Computed values

4H-BaMnO3 in P63/mmc, -1.5% biaxial strain in the (11-20) plane / DFT-PBEsol (remark: not the ground state) / largest on-site spin moment: 2.368 μB / elastic strain energy: 5.473 meV/atom / mean in-plane normal stress in the tension-positive convention: -4.646 GPa [expt.: BaMnO3 (P63cm): ordered moment 1.31 μB (for Mn, at 1.7 K, by neutron diffraction, on a powder)]
Ge3Sn3N8 in Cc / DFT-r2SCAN / conduction-band effective mass: 0.19 m_0